Relaxed structures from a DFT study of interstitial Ru in NbO2 (I41/a)

They can include metastable forms and reference structures, such as a clean host or a free molecule. Learned potentials proposed many of the starting structures, and made any amorphous part.

A periodic cell (32 Nb, 64 O and 1 Ru atoms, charge +4), relaxed in DD-RSH-CAM with forces of up to 0.13 eV/Å left:
97
Lattice="-6.8629 -6.8629 -2.9952 -6.8629 6.8629 -2.9952 0 0 -11.981" pbc="T T T"
O -12.003 0.169 -16.436
O -7.048 1.733 -14.972
O -10.605 -1.726 -14.935
O -10.116 1.694 -14.942
Nb -8.697 -1.69 -14.798
Nb -8.542 -5.151 -13.668
Nb -8.568 1.837 -13.698
Nb -5.111 -1.607 -13.62
Nb -5.128 5.023 -13.633
O -8.533 3.81 -13.453
O -5.161 -3.618 -13.428
O -8.528 -3.202 -13.376
O -8.577 -0.139 -13.414
O -5.134 0.351 -13.445
O -5.103 3.047 -13.44
Nb -11.969 -1.67 -13.31
O -12.124 0.344 -13.335
Nb -5.308 -5.152 -12.179
Nb -1.838 -1.684 -12.16
Nb -8.397 -1.621 -12.096
O -7.157 1.731 -12.033
O -3.178 1.703 -12.011
O -9.976 1.844 -12.021
Nb -8.413 5.237 -12.043
O -7.217 -5.192 -11.922
O -10.479 -1.748 -11.933
O -6.503 -1.659 -11.938
O -3.734 -1.671 -11.944
Nb -5.3 1.733 -11.909
O -6.457 5.105 -11.937
O -5.126 -3.738 -10.661
O -8.581 3.714 -10.719
Nb -11.98 -1.734 -10.631
O -12.172 0.424 -10.602
O -8.615 -3.082 -10.463
O -8.598 -0.269 -10.488
O -1.609 -0.296 -10.491
O -5.116 0.407 -10.473
O -5.076 3.013 -10.486
Nb -8.628 -4.919 -10.379
Nb -5.113 -1.784 -10.266
Nb -8.579 1.717 -10.283
O -10.214 1.629 -9.07
O -7.053 -4.926 -9.016
Nb -4.917 -4.691 -8.982
O -10.662 -1.663 -9.006
O -6.715 -1.703 -9.044
O -7.013 1.72 -9.018
O -3.059 1.653 -9.002
Nb -8.817 4.74 -9.027
O -6.638 4.777 -8.999
Ru -6.804 6.794 -8.991
O -3.511 -1.586 -8.929
Nb -8.702 -1.641 -8.823
Nb -5.016 1.642 -8.833
Nb -5.155 -1.801 -7.721
Nb -8.599 1.835 -7.711
O -8.655 -3.22 -7.525
O -8.631 -0.162 -7.469
O -12.065 0.299 -7.455
O -5.141 0.304 -7.503
O -5.095 3.076 -7.543
O -1.468 -0.483 -7.36
O -5.169 -3.753 -7.295
Nb -11.993 -1.702 -7.305
O -8.614 3.793 -7.332
Nb -8.416 -1.696 -6.169
O -7.224 -5.165 -6.081
O -3.272 1.683 -6.09
O -3.778 -1.835 -5.999
O -6.534 -1.722 -5.985
O -9.99 1.736 -6.024
O -7.186 1.721 -6.05
O -6.483 5.188 -6.018
Nb -5.293 -5.238 -5.864
O -10.492 -1.71 -5.947
Nb -11.873 1.704 -5.796
Nb -5.305 1.682 -5.805
Nb -8.398 5.16 -5.785
O -1.555 -0.396 -4.687
Nb -1.764 1.662 -4.663
O -5.18 -3.801 -4.527
O -8.579 -3.065 -4.5
O -8.566 -0.316 -4.484
O -5.145 0.163 -4.529
O -5.144 3.207 -4.523
O -8.55 3.646 -4.527
Nb -8.596 1.577 -4.376
Nb -8.562 -4.968 -4.345
Nb -5.158 -1.811 -4.3
O -7.031 -5.119 -3.085
Nb -5.01 1.681 -3.142
O -6.654 -1.705 -2.992
O -3.61 -1.66 -3.038
O -3.098 1.691 -3.023
O -6.642 5.119 -2.937
O -1.687 -0.171 -1.526

A periodic cell (32 Nb, 64 O and 1 Ru atoms, charge +2), relaxed in DD-RSH-CAM with forces of up to 0.11 eV/Å left:
97
Lattice="-6.8629 -6.8629 -2.9952 -6.8629 6.8629 -2.9952 0 0 -11.981" pbc="T T T"
Nb -11.863 -1.344 -16.626
O -12.03 0.491 -16.492
O -7.019 -5.037 -14.957
O -10.574 -1.609 -14.969
Nb -8.657 -1.376 -15.011
O -10.216 1.646 -15.028
O -7.027 1.852 -14.82
O -6.579 4.997 -14.806
Nb -5.154 -1.827 -13.694
Nb -8.694 1.435 -13.697
Nb -8.544 -4.972 -13.621
O -8.806 3.624 -13.556
O -12.064 0.183 -13.519
O -5.128 0.276 -13.491
O -4.812 3.269 -13.502
O -8.592 -3.083 -13.425
Ru -6.81 3.413 -13.441
O -5.154 -3.771 -13.272
O -8.628 -0.469 -13.273
Nb -5.163 1.75 -12.218
Nb -8.541 5.103 -12.194
Nb -1.95 -1.688 -12.062
O -7.19 1.864 -12.119
O -6.474 4.971 -12.104
O -7.194 -5.135 -11.998
O -10.519 -1.818 -11.972
O -6.574 -1.753 -11.993
O -3.796 -1.672 -11.961
O -9.973 1.646 -11.999
O -3.153 1.701 -11.984
Nb -11.886 1.659 -11.872
Nb -5.307 -5.14 -11.69
Nb -8.434 -1.792 -11.718
O -5.202 0.382 -10.695
O -8.566 -0.279 -10.531
O -1.646 -0.291 -10.473
O -12.018 0.155 -10.464
O -5.128 3.017 -10.543
O -8.566 3.784 -10.537
O -5.174 -3.706 -10.425
O -8.606 -3.213 -10.435
Nb -5.193 -1.587 -10.273
Nb -8.604 1.868 -10.326
Nb -5.116 4.945 -10.31
O -7.02 -5.227 -9.055
O -10.688 -1.716 -8.979
O -6.757 -1.687 -9.032
O -3.584 -1.704 -8.989
Nb -5.032 1.358 -8.983
O -3.162 1.609 -9.009
O -10.067 1.729 -8.963
O -7.083 1.682 -9.019
O -6.643 5.128 -9.021
Nb -8.746 -1.716 -8.868
Nb -5.172 -1.587 -7.712
O -1.649 -0.413 -7.7
Nb -8.562 1.926 -7.635
Nb -5.174 4.904 -7.635
O -5.144 -3.672 -7.526
O -8.602 -3.25 -7.533
O -8.582 -0.201 -7.491
O -12.036 0.411 -7.48
O -5.191 2.993 -7.506
O -8.557 3.83 -7.514
Nb -12.008 -1.488 -7.35
O -5.212 0.369 -7.311
Nb -1.75 1.552 -7.276
Nb -8.392 -1.727 -6.252
Nb -5.281 -5.18 -6.234
O -7.16 -5.12 -5.998
O -6.527 -1.726 -5.99
O -10.479 -1.649 -6.023
O -3.7 -1.615 -6.018
Nb -1.842 -1.405 -5.983
O -3.334 1.7 -6.011
O -9.992 1.828 -5.967
O -7.214 1.758 -5.977
O -6.516 5.109 -5.972
Nb -5.288 1.758 -5.738
Nb -8.45 5.146 -5.729
O -5.102 -3.769 -4.699
O -8.609 -0.359 -4.711
Nb -1.705 1.557 -4.737
O -8.572 -3.033 -4.506
Nb -8.511 -4.927 -4.352
O -5.221 0.266 -4.438
O -5.165 3.226 -4.449
O -8.543 3.655 -4.414
Nb -5.126 -1.819 -4.283
O -1.646 -0.39 -4.319
Nb -8.608 1.586 -4.271
Nb -5.003 -4.725 -2.998
O -6.725 -1.655 -2.987
O -3.546 -1.703 -3.015
Nb -4.893 1.742 -3.029
O -3.019 1.677 -2.984
O -1.592 -0.207 -1.459

A periodic cell (32 Nb, 64 O and 1 Ru atoms), relaxed in DD-RSH-CAM with forces of up to 0.12 eV/Å left:
97
Lattice="-6.8629 -6.8629 -2.9952 -6.8629 6.8629 -2.9952 0 0 -11.981" pbc="T T T"
Nb -11.885 -1.374 -16.583
O -12.022 0.48 -16.466
O -10.159 1.686 -15.08
O -7.028 -5.102 -14.992
O -10.607 -1.619 -14.934
Nb -8.683 -1.738 -14.814
O -6.592 4.971 -14.769
Nb -8.592 1.679 -13.791
Nb -5.143 -1.852 -13.698
O -5.165 0.195 -13.505
O -4.758 3.239 -13.458
O -8.58 -3.27 -13.437
O -8.56 -0.233 -13.393
O -12.034 0.26 -13.428
O -8.706 3.72 -13.413
O -5.17 -3.791 -13.269
Ru -6.725 3.392 -13.285
Nb -5.194 1.696 -12.238
Nb -8.445 -1.755 -12.127
Nb -1.889 -1.74 -12.138
O -7.18 -5.16 -11.98
O -3.755 -1.713 -11.973
O -3.186 1.641 -11.977
O -9.954 1.677 -12.012
O -7.195 1.843 -12.008
O -6.519 5.228 -11.95
O -10.409 -1.721 -11.898
O -6.517 -1.719 -11.946
Nb -11.842 1.713 -11.871
Nb -8.494 5.15 -11.794
Nb -5.305 -5.134 -11.686
Nb -1.686 1.566 -10.658
O -5.115 3.071 -10.664
O -5.166 -3.697 -10.456
O -8.576 -3.122 -10.463
O -8.531 -0.322 -10.473
O -1.693 -0.347 -10.48
O -12.038 0.187 -10.521
O -5.161 0.396 -10.505
O -8.615 3.637 -10.503
Nb -8.58 1.572 -10.356
Nb -8.614 -5.034 -10.259
Nb -5.175 -1.485 -10.33
Nb -5.127 5.011 -10.225
O -7.084 -5.156 -8.983
O -6.659 -1.691 -9.012
O -3.668 -1.649 -9.008
O -10.111 1.685 -9
O -7.045 1.767 -9.027
O -3.155 1.766 -9.005
Nb -5.016 2.075 -8.967
O -6.726 5.09 -8.959
O -10.633 -1.707 -8.939
Nb -8.721 -1.729 -8.807
Nb -8.59 1.847 -7.706
Nb -5.151 4.978 -7.679
Nb -5.154 -1.488 -7.63
O -5.179 -3.649 -7.486
O -8.581 -3.255 -7.463
O -8.572 -0.193 -7.454
O -1.757 -0.171 -7.532
O -12.064 0.363 -7.504
O -5.173 0.396 -7.459
O -8.585 3.739 -7.483
Nb -12.027 -1.512 -7.327
O -5.15 3.024 -7.262
Nb -5.297 -5.17 -6.247
Nb -8.416 -1.73 -6.167
Nb -1.856 -1.704 -6.14
O -10.042 1.765 -6.075
O -7.203 -5.164 -5.99
O -10.511 -1.674 -6.007
O -6.524 -1.693 -5.976
O -3.775 -1.706 -5.995
O -7.211 1.683 -6.032
O -3.282 1.702 -5.967
O -6.514 5.128 -5.987
Nb -8.439 5.118 -5.784
Nb -5.322 1.681 -5.683
O -5.159 -3.799 -4.703
O -8.701 -0.418 -4.558
Nb -1.754 1.542 -4.62
O -8.59 -3.11 -4.499
O -1.695 -0.357 -4.47
O -5.104 0.208 -4.456
O -5.212 3.173 -4.454
O -8.529 3.578 -4.456
Nb -8.578 -5.019 -4.366
Nb -8.653 1.504 -4.442
Nb -5.127 -1.852 -4.273
O -7.153 1.31 -3.19
Nb -5.051 -4.747 -2.995
O -6.723 -1.74 -3.042
O -3.541 -1.742 -3.018
O -3.08 1.665 -2.976
Nb -5.115 1.729 -2.921
O -1.613 -0.224 -1.46

A periodic cell (32 Nb, 64 O and 1 Ru atoms, charge +1, net moment 1 μB), relaxed in DD-RSH-CAM with forces of up to 0.16 eV/Å left:
97
Lattice="-6.8629 -6.8629 -2.9952 -6.8629 6.8629 -2.9952 0 0 -11.981" pbc="T T T"
Nb -11.862 -1.359 -16.626
O -12.023 0.482 -16.492
O -7.007 -5.05 -14.965
O -10.573 -1.614 -14.967
Nb -8.652 -1.375 -15.01
O -10.213 1.642 -15.034
O -7.03 1.883 -14.806
O -6.582 5.026 -14.817
Nb -5.156 -1.782 -13.695
Nb -8.69 1.433 -13.687
Nb -8.537 -4.974 -13.634
O -8.854 3.606 -13.562
O -12.065 0.208 -13.52
O -5.147 0.228 -13.54
O -4.853 3.258 -13.494
O -8.592 -3.08 -13.422
Ru -6.853 3.455 -13.435
O -5.151 -3.765 -13.274
O -8.628 -0.473 -13.271
Nb -5.144 1.749 -12.19
Nb -8.532 5.098 -12.219
O -7.25 1.871 -12.144
O -6.476 4.991 -12.092
O -7.197 -5.132 -11.994
O -10.518 -1.809 -11.962
O -6.578 -1.756 -11.987
Nb -1.95 -1.696 -12.028
O -9.975 1.639 -11.989
O -3.112 1.675 -12.021
O -3.796 -1.664 -11.949
Nb -11.888 1.663 -11.872
Nb -5.304 -5.133 -11.701
Nb -8.436 -1.796 -11.717
O -5.219 0.371 -10.681
O -8.563 -0.287 -10.527
O -1.647 -0.274 -10.479
O -12.015 0.156 -10.47
O -5.14 3.049 -10.499
O -8.568 3.789 -10.534
O -5.176 -3.709 -10.426
O -8.607 -3.214 -10.432
Nb -5.193 -1.584 -10.265
Nb -8.594 1.883 -10.341
Nb -5.116 4.935 -10.304
O -7.025 -5.222 -9.047
O -10.683 -1.715 -8.985
O -6.759 -1.694 -9.024
O -3.588 -1.703 -8.992
Nb -5.034 1.355 -8.971
O -3.167 1.612 -9.015
O -10.058 1.727 -8.974
O -7.08 1.679 -9.026
O -6.648 5.142 -9.012
Nb -8.745 -1.716 -8.864
Nb -5.167 -1.584 -7.71
O -1.654 -0.413 -7.699
Nb -8.56 1.929 -7.642
Nb -5.176 4.898 -7.632
O -5.142 -3.672 -7.524
O -8.601 -3.251 -7.534
O -8.579 -0.196 -7.495
O -12.024 0.408 -7.484
O -5.194 2.998 -7.503
O -8.548 3.83 -7.509
Nb -11.999 -1.495 -7.346
O -5.209 0.367 -7.303
Nb -1.753 1.545 -7.277
Nb -8.391 -1.725 -6.254
Nb -5.276 -5.186 -6.236
O -7.158 -5.126 -6.013
O -6.525 -1.731 -5.991
O -10.467 -1.649 -6.015
O -3.694 -1.625 -6.021
Nb -1.836 -1.393 -5.987
O -3.337 1.705 -6.015
O -9.982 1.826 -5.967
O -7.211 1.757 -5.97
O -6.52 5.112 -5.972
Nb -5.289 1.755 -5.709
Nb -8.455 5.145 -5.725
O -5.097 -3.786 -4.7
O -8.605 -0.354 -4.712
Nb -1.714 1.556 -4.738
O -8.569 -3.027 -4.514
Nb -8.496 -4.919 -4.36
O -5.199 0.228 -4.432
O -5.152 3.255 -4.428
O -8.536 3.661 -4.416
Nb -5.123 -1.835 -4.286
O -1.651 -0.389 -4.313
Nb -8.6 1.586 -4.267
Nb -4.899 1.715 -3.069
Nb -4.995 -4.724 -2.992
O -6.73 -1.67 -3.008
O -3.539 -1.722 -3.023
O -3.019 1.689 -2.983
O -1.585 -0.226 -1.462

A periodic cell (32 Nb, 64 O and 1 Ru atoms, charge +3, net moment 1 μB), relaxed in DD-RSH-CAM with forces of up to 0.18 eV/Å left:
97
Lattice="-6.8629 -6.8629 -2.9952 -6.8629 6.8629 -2.9952 0 0 -11.981" pbc="T T T"
Nb -11.864 -1.345 -16.628
O -12.056 0.497 -16.502
O -7.13 -5.021 -14.971
O -10.57 -1.6 -14.969
Nb -8.659 -1.359 -15.018
O -10.223 1.653 -15.025
O -7.022 1.827 -14.833
O -6.571 4.978 -14.805
Nb -5.158 -1.833 -13.692
Nb -8.69 1.438 -13.694
Nb -8.56 -4.951 -13.522
O -12.073 0.187 -13.527
O -5.095 0.271 -13.481
O -4.774 3.276 -13.49
O -8.775 3.619 -13.547
O -8.6 -3.086 -13.416
Ru -6.779 3.389 -13.447
O -5.19 -3.785 -13.281
O -8.624 -0.466 -13.279
Nb -5.142 1.754 -12.209
Nb -8.545 5.115 -12.201
Nb -1.955 -1.697 -12.061
O -7.161 1.847 -12.123
O -6.476 4.955 -12.111
O -7.227 -5.137 -11.998
O -10.519 -1.807 -11.972
O -6.578 -1.746 -11.988
O -3.799 -1.693 -11.958
O -9.971 1.649 -12.002
O -3.049 1.702 -12.017
Nb -11.887 1.655 -11.873
Nb -5.294 -5.139 -11.694
Nb -8.437 -1.769 -11.701
O -5.17 0.384 -10.687
O -8.568 -0.263 -10.524
O -1.645 -0.296 -10.476
O -12.023 0.158 -10.461
O -5.099 3.014 -10.547
O -8.562 3.778 -10.533
O -5.182 -3.714 -10.431
O -8.61 -3.21 -10.435
Nb -5.194 -1.585 -10.271
Nb -8.598 1.881 -10.336
Nb -5.115 4.945 -10.309
O -7.026 -5.228 -9.049
O -10.695 -1.711 -8.974
O -6.761 -1.683 -9.031
O -3.584 -1.709 -8.984
Nb -5.054 1.356 -8.972
O -3.143 1.615 -9.031
O -10.073 1.74 -8.964
O -7.068 1.687 -9.028
O -6.64 5.126 -9.021
Nb -8.75 -1.716 -8.877
Nb -5.175 -1.59 -7.71
O -1.653 -0.415 -7.695
Nb -8.554 1.926 -7.636
Nb -5.174 4.898 -7.634
O -5.155 -3.679 -7.523
O -8.604 -3.243 -7.533
O -8.589 -0.193 -7.496
O -12.055 0.421 -7.469
O -5.184 2.984 -7.505
O -8.553 3.823 -7.521
Nb -12.014 -1.494 -7.351
O -5.205 0.367 -7.303
Nb -1.755 1.553 -7.272
Nb -8.395 -1.715 -6.264
Nb -5.242 -5.181 -6.233
O -7.181 -5.121 -5.997
O -6.532 -1.719 -5.99
O -10.481 -1.646 -6.025
O -3.702 -1.623 -6.014
Nb -1.845 -1.405 -5.98
O -3.336 1.702 -6.007
O -7.214 1.756 -5.982
O -10.015 1.851 -5.973
O -6.514 5.105 -5.973
Nb -5.286 1.756 -5.73
Nb -8.454 5.141 -5.729
O -5.138 -3.777 -4.694
O -8.616 -0.349 -4.717
Nb -1.71 1.554 -4.743
Nb -8.491 -4.917 -4.462
O -8.569 -3.035 -4.513
O -5.21 0.275 -4.428
O -5.164 3.216 -4.442
O -8.539 3.648 -4.419
Nb -5.129 -1.82 -4.278
O -1.649 -0.391 -4.318
Nb -8.612 1.594 -4.271
Nb -5.011 -4.75 -3.001
O -6.729 -1.655 -2.985
O -3.547 -1.714 -3.014
Nb -4.923 1.747 -2.989
O -3.004 1.681 -2.97
O -1.588 -0.219 -1.453

A periodic cell (32 Nb and 64 O atoms), relaxed in HSE06 with forces of up to 0.20 eV/Å left:
96
Lattice="-6.8629 -6.8629 -2.9952 -6.8629 6.8629 -2.9952 0 0 -11.981" pbc="T T T"
O -12.007 0.191 -16.431
O -7.046 -5.134 -15.005
O -10.628 -1.712 -14.957
O -10.101 1.717 -14.939
O -7.038 1.729 -14.933
Nb -8.718 -1.712 -14.783
Nb -5.14 -1.565 -13.665
Nb -8.572 1.872 -13.64
Nb -5.146 5.003 -13.632
O -12.016 0.345 -13.453
O -5.143 0.335 -13.481
O -5.14 3.093 -13.466
O -8.576 3.779 -13.472
O -5.153 -3.61 -13.445
O -8.58 -3.246 -13.43
O -8.581 -0.182 -13.433
Nb -12.014 -1.565 -13.287
Nb -1.857 -1.712 -12.164
Nb -5.294 -5.135 -12.148
Nb -8.422 -1.711 -12.137
O -7.205 -5.15 -11.98
O -6.516 -1.711 -11.977
O -3.759 -1.718 -11.985
O -9.958 1.738 -11.973
O -7.203 1.713 -11.987
O -3.244 1.725 -12.022
O -6.513 5.161 -11.984
O -10.486 -1.714 -11.947
Nb -11.86 1.73 -11.796
Nb -5.289 1.719 -11.814
Nb -8.428 5.153 -11.812
Nb -1.716 1.576 -10.667
O -5.138 -3.766 -10.504
O -8.584 -3.081 -10.487
O -8.577 -0.33 -10.483
O -1.716 -0.326 -10.483
O -12.006 0.195 -10.467
O -5.146 0.181 -10.533
O -5.162 3.246 -10.504
O -8.559 3.618 -10.517
Nb -8.575 -4.992 -10.317
Nb -5.142 -1.856 -10.318
Nb -8.573 1.574 -10.301
Nb -4.999 1.708 -9.167
O -7.043 -5.106 -9.014
O -10.619 -1.709 -8.987
O -6.676 -1.72 -9.022
O -3.609 -1.716 -9.027
O -10.1 1.714 -8.952
O -3.1 1.709 -8.975
O -7.04 1.708 -8.943
O -6.683 5.143 -8.928
Nb -8.718 -1.709 -8.794
Nb -5.139 -1.58 -7.671
Nb -8.573 1.865 -7.652
Nb -5.142 4.994 -7.644
O -1.699 -0.18 -7.522
O -12.002 0.331 -7.485
O -5.137 0.322 -7.469
O -5.143 3.084 -7.492
O -8.578 3.773 -7.472
O -5.147 -3.597 -7.412
O -8.57 -3.243 -7.439
O -8.578 -0.181 -7.439
Nb -12.004 -1.573 -7.295
Nb -5.296 -5.145 -6.153
Nb -1.853 -1.71 -6.17
Nb -8.425 -1.71 -6.147
O -7.203 -5.153 -5.981
O -6.517 -1.702 -5.977
O -3.753 -1.709 -5.974
O -9.956 1.724 -5.98
O -7.199 1.715 -5.992
O -3.24 1.731 -6.028
O -6.51 5.161 -5.995
O -10.48 -1.714 -5.943
Nb -11.857 1.714 -5.807
Nb -5.293 1.712 -5.826
Nb -8.419 5.151 -5.825
Nb -1.715 1.578 -4.676
O -5.139 -3.781 -4.498
O -8.58 -3.082 -4.491
O -8.575 -0.329 -4.483
O -1.713 -0.322 -4.485
O -5.143 0.191 -4.517
O -5.147 3.258 -4.54
O -8.562 3.617 -4.528
Nb -8.576 -4.993 -4.326
Nb -5.142 -1.865 -4.329
Nb -8.573 1.575 -4.306
Nb -4.999 1.724 -3.178
O -6.677 -1.723 -3.03
O -3.615 -1.718 -3.03
O -3.097 1.722 -2.989
O -6.676 5.142 -2.951
O -1.709 -0.184 -1.53

A periodic cell (32 Nb, 64 O and 1 Ru atoms, charge +5, net moment 1 μB), relaxed in HSE06 with forces of up to 0.17 eV/Å left:
97
Lattice="-6.8629 -6.8629 -2.9952 -6.8629 6.8629 -2.9952 0 0 -11.981" pbc="T T T"
O -11.927 0.134 -16.437
O -7.176 -5.159 -15.1
Nb -8.589 5.089 -15.148
Nb -8.637 -1.366 -14.993
O -10.173 1.704 -14.936
O -6.999 1.702 -14.933
O -10.607 -1.878 -14.833
Nb -5.063 -1.584 -13.657
Nb -8.596 1.721 -13.679
Nb -5.066 5.012 -13.674
Nb -8.313 -5.404 -13.499
O -5.158 -3.59 -13.481
O -12.169 0.33 -13.488
O -8.59 3.673 -13.463
O -8.511 -2.97 -13.415
O -5.058 0.361 -13.413
O -5.081 3.054 -13.425
O -8.655 -0.353 -13.263
Nb -5.238 -5.138 -12.2
O -10.91 -1.994 -12.106
O -6.509 5.15 -12.147
O -6.405 -1.673 -11.957
O -3.721 -1.708 -11.955
O -9.963 1.68 -11.994
O -7.233 -5.072 -11.901
Nb -8.225 -1.716 -11.882
O -7.198 1.608 -11.922
Nb -5.144 1.726 -11.899
O -3 1.904 -11.859
Nb -11.974 1.703 -11.776
Nb -8.468 5.084 -11.763
O -8.619 -3.079 -10.559
Nb -8.618 1.646 -10.587
O -5.116 -3.749 -10.481
O -8.663 -0.385 -10.511
O -1.652 -0.35 -10.458
O -11.909 0.126 -10.516
O -5.085 0.301 -10.499
O -5.603 3.171 -10.499
Ru -3.588 3.387 -10.486
Nb -4.904 -1.898 -10.373
O -8.62 3.561 -10.411
Nb -5.677 5.38 -10.415
O -6.489 -1.681 -9.238
Nb -11.957 1.696 -9.172
Nb -5.165 1.724 -9.069
O -3.115 1.86 -9.135
O -7.115 -5.147 -9.021
O -10.569 -1.795 -8.977
O -7.293 1.644 -8.99
O -9.899 1.689 -8.968
O -3.702 -1.705 -8.921
Nb -8.41 -1.746 -8.818
O -6.615 5.221 -8.734
O -1.809 -0.111 -7.645
O -5.229 0.35 -7.59
O -5.202 -3.584 -7.537
O -8.556 -3.323 -7.487
O -8.585 -0.202 -7.522
O -11.987 0.307 -7.531
O -5.217 3.028 -7.527
O -8.579 3.747 -7.525
Nb -5.319 -1.62 -7.447
Nb -8.59 1.86 -7.449
Nb -5.008 5.008 -7.369
Nb -11.963 -1.588 -7.319
Nb -1.768 1.76 -7.311
Nb -8.392 -1.746 -6.274
Nb -1.755 -1.679 -6.172
O -7.172 -5.129 -5.992
O -10.429 -1.792 -6.023
O -3.802 -1.675 -6.015
O -9.995 1.722 -6.007
O -7.245 1.683 -6.007
O -3.301 1.728 -6.049
O -6.459 5.08 -6.016
O -6.471 -1.688 -5.814
Nb -11.966 1.699 -5.841
Nb -5.269 1.691 -5.805
Nb -8.439 5.158 -5.804
Nb -8.501 -4.914 -4.664
O -8.642 -0.384 -4.689
Nb -1.771 1.551 -4.682
O -5.124 -3.787 -4.512
O -5.11 0.19 -4.503
O -5.151 3.219 -4.542
O -8.562 3.604 -4.498
O -8.524 -3.051 -4.449
O -1.72 -0.33 -4.428
Nb -5.089 -1.881 -4.306
Nb -8.604 1.551 -4.265
Nb -5.1 1.712 -3.171
O -3.554 -1.733 -3.017
O -6.659 -1.61 -2.955
O -3.084 1.732 -2.931
O -6.611 5.096 -2.93
O -1.706 -0.194 -1.436

A periodic cell (32 Nb, 64 O and 1 Ru atoms, charge +5, net moment 1 μB), relaxed in DD-RSH-CAM with forces of up to 0.17 eV/Å left:
97
Lattice="-6.8629 -6.8629 -2.9952 -6.8629 6.8629 -2.9952 0 0 -11.981" pbc="T T T"
O -11.94 0.137 -16.436
Nb -8.589 5.09 -15.156
O -7.187 -5.162 -15.089
Nb -8.633 -1.373 -14.989
O -10.164 1.697 -14.934
O -7 1.703 -14.929
O -10.595 -1.87 -14.845
Nb -5.056 -1.593 -13.658
Nb -8.593 1.731 -13.674
Nb -5.071 5.015 -13.67
O -5.151 -3.594 -13.478
O -12.175 0.327 -13.486
O -8.588 3.668 -13.463
O -8.511 -2.945 -13.408
O -5.063 0.354 -13.41
O -5.08 3.057 -13.42
O -8.634 -0.359 -13.272
Nb -5.228 -5.141 -12.201
O -10.943 -1.989 -12.104
O -6.505 5.142 -12.134
O -6.386 -1.675 -11.956
O -9.963 1.673 -11.986
O -7.234 -5.078 -11.92
Nb -8.201 -1.712 -11.885
O -3.716 -1.711 -11.946
O -7.202 1.614 -11.916
Nb -5.169 1.721 -11.906
O -3.001 1.909 -11.851
Nb -11.973 1.699 -11.772
Nb -8.472 5.089 -11.764
O -8.604 -3.077 -10.569
Nb -8.63 1.65 -10.568
O -5.111 -3.75 -10.476
O -8.646 -0.384 -10.524
O -1.653 -0.351 -10.461
O -11.921 0.131 -10.51
O -5.094 0.313 -10.491
Nb -1.468 1.451 -10.508
O -5.591 3.153 -10.492
Ru -3.582 3.402 -10.484
Nb -4.912 -1.904 -10.371
O -8.618 3.565 -10.424
Nb -5.675 5.382 -10.409
Nb -8.621 -5.101 -10.312
O -6.495 -1.691 -9.232
Nb -11.961 1.694 -9.162
Nb -5.158 1.718 -9.06
O -3.122 1.866 -9.135
O -7.116 -5.145 -9.019
O -10.581 -1.793 -8.988
O -9.892 1.685 -8.969
O -7.302 1.651 -8.985
O -3.7 -1.702 -8.929
Nb -8.416 -1.746 -8.825
O -6.621 5.225 -8.743
O -1.797 -0.11 -7.642
O -5.231 0.349 -7.596
O -5.196 -3.59 -7.538
O -8.56 -3.313 -7.485
Nb -5.305 -1.629 -7.453
O -8.58 -0.209 -7.526
O -11.99 0.3 -7.529
O -5.213 3.026 -7.525
O -8.583 3.738 -7.537
Nb -8.577 1.858 -7.436
Nb -5.025 5.009 -7.369
Nb -11.973 -1.591 -7.324
Nb -8.403 -1.743 -6.272
Nb -1.76 -1.682 -6.172
O -3.289 1.726 -6.059
O -7.177 -5.124 -5.984
O -10.441 -1.782 -6.02
O -3.808 -1.675 -6.021
O -9.993 1.717 -6.01
O -7.233 1.686 -6.01
O -6.47 5.078 -6.021
O -6.473 -1.689 -5.83
Nb -11.96 1.699 -5.842
Nb -5.251 1.693 -5.803
Nb -8.454 5.158 -5.809
Nb -8.503 -4.913 -4.657
O -8.63 -0.383 -4.68
Nb -1.768 1.556 -4.676
O -5.124 -3.783 -4.507
O -8.522 -3.054 -4.454
O -5.113 0.197 -4.504
O -5.15 3.214 -4.543
O -8.563 3.606 -4.502
O -1.724 -0.321 -4.433
Nb -5.096 -1.877 -4.315
Nb -8.599 1.555 -4.265
Nb -5.1 1.712 -3.164
O -3.56 -1.735 -3.035
O -6.647 -1.616 -2.957
O -3.084 1.736 -2.926
O -6.611 5.095 -2.923
O -1.706 -0.202 -1.442
